Simulation summary

Calculations on Bi3O2S3 (space group I4/mmm) with r2SCAN+rVV10 (remark: has imaginary modes; without LO-TO splitting) yield a highest zone-center phonon of 528 cm-1. Calculations on ScTiIrO6 (space group P-31c) with r2SCAN meta-GGA (remark: has imaginary modes; without LO-TO splitting) yield a highest zone-center phonon of 718 cm-1. With r2SCAN+rVV10, we obtain for CuInSiSe4 (space group I-4) (remark: without LO-TO splitting) a highest zone-center phonon of 418 cm-1. With r2SCAN meta-GGA, we obtain for Cu2Cr3TiS8 (space group R-3m) (remark: without LO-TO splitting) a highest zone-center phonon of 393 cm-1. Calculations on CaZrO3 (space group R-3) with r2SCAN meta-GGA (remark: without LO-TO splitting) yield a highest zone-center phonon of 654 cm-1. Calculations on Fe2O2(TeO3) (space group P21/c) with r2SCAN+U (remark: without LO-TO splitting) yield a highest zone-center phonon of 773 cm-1. With r2SCAN meta-GGA, we obtain for Ba6PtO5 (space group C2/m) (remark: has imaginary modes; without LO-TO splitting) a highest zone-center phonon of 334 cm-1. Calculations on BaMg4Ge3 (space group P4/mmm) with r2SCAN meta-GGA (remark: without LO-TO splitting) yield a highest zone-center phonon of 306 cm-1. With r2SCAN meta-GGA, we obtain for CaNbO2N (space group Pmc21) (remark: without LO-TO splitting) a highest zone-center phonon of 944 cm-1. Calculations on Ba3LaRhO6 (space group R-3c) with r2SCAN meta-GGA (remark: without LO-TO splitting) yield a highest zone-center phonon of 519 cm-1. Measurements on Al2O3 (corundum, R-3c) find a highest zone-centre phonon of 751 cm⁻¹ (ceramic, Raman backscattering). With r2SCAN meta-GGA, we obtain for theta-Al2O3 (remark: without LO-TO splitting) a highest zone-center phonon of 843 cm-1. With r2SCAN+U, we obtain for Ca3Fe2(SeO3)6 (space group R-3c) (remark: without LO-TO splitting) a highest zone-center phonon of 867 cm-1. With r2SCAN+U, we obtain for UNb3O10 (space group Fddd) (remark: has imaginary modes; without LO-TO splitting) a highest zone-center phonon of 967 cm-1. With r2SCAN+rVV10, we obtain for Ga2(SO4)(TeO3)(OH)2 (space group P21/m) (remark: has imaginary modes; without LO-TO splitting) a highest zone-center phonon of 3689 cm-1. Calculations on BaRuF6 (space group R-3m) with r2SCAN meta-GGA (remark: has imaginary modes; without LO-TO splitting) yield a highest zone-center phonon of 612 cm-1. With r2SCAN+rVV10, we obtain for Ba2CaBi2 (space group Cmc21) (remark: without LO-TO splitting) a highest zone-center phonon of 196 cm-1. With r2SCAN+rVV10, we obtain for GaAlSeS (space group P3m1) (remark: without LO-TO splitting) a highest zone-center phonon of 436 cm-1. Calculations on BaTiSe3 (space group P63/mmc) with r2SCAN+rVV10 (remark: has imaginary modes; without LO-TO splitting) yield a highest zone-center phonon of 356 cm-1. Calculations on KSnAsS5 (space group Pbam) with r2SCAN+rVV10 (remark: without LO-TO splitting) yield a highest zone-center phonon of 514 cm-1. With r2SCAN meta-GGA, we obtain for Na2CN2 (space group C2/m) (remark: without LO-TO splitting) a highest zone-center phonon of 2052 cm-1. Calculations on Ag2BiZnF8 (space group P2/m) with r2SCAN meta-GGA (remark: has imaginary modes; without LO-TO splitting) yield a highest zone-center phonon of 423 cm-1. With r2SCAN meta-GGA, we obtain for PrP3O9·3H2O (space group P-6) (remark: without LO-TO splitting) a highest zone-center phonon of 3725 cm-1. With r2SCAN meta-GGA, we obtain for Ag2ZnIn2S5 (space group Cm) (remark: without LO-TO splitting) a highest zone-center phonon of 350 cm-1. Calculations on SrZn2F6 (space group P-31m) with r2SCAN meta-GGA (remark: without LO-TO splitting) yield a highest zone-center phonon of 450 cm-1. Measurements on Dy2O3 (Ia-3) find a highest zone-centre phonon of 589 cm⁻¹ (powder, Raman). With r2SCAN meta-GGA, we obtain for Dy2O3 (space group Ia-3) (remark: without LO-TO splitting) a highest zone-center phonon of 596 cm-1. With r2SCAN+U, we obtain for BaFe2Nb2O9 (space group Fmm2) (remark: has imaginary modes; without LO-TO splitting) a highest zone-center phonon of 966 cm-1. Calculations on spinel Lu2CdSe4 with r2SCAN+rVV10 (remark: without LO-TO splitting) yield a highest zone-center phonon of 215 cm-1. Calculations on AgSbSO2F6 (space group P21/c) with r2SCAN meta-GGA (remark: without LO-TO splitting) yield a highest zone-center phonon of 1326 cm-1. Calculations on elpasolite Cs2NaBiF6 with r2SCAN meta-GGA (remark: without LO-TO splitting) yield a highest zone-center phonon of 452 cm-1. Calculations on D8₈ Mn5Si3 with r2SCAN meta-GGA (remark: without LO-TO splitting) yield a highest zone-center phonon of 444 cm-1. Calculations on BaSrMgWO6 (space group F-43m) with r2SCAN meta-GGA (remark: without LO-TO splitting) yield a highest zone-center phonon of 839 cm-1. Calculations on LaYTi2O6 (space group Pmc21) with r2SCAN+U (remark: without LO-TO splitting) yield a highest zone-center phonon of 650 cm-1.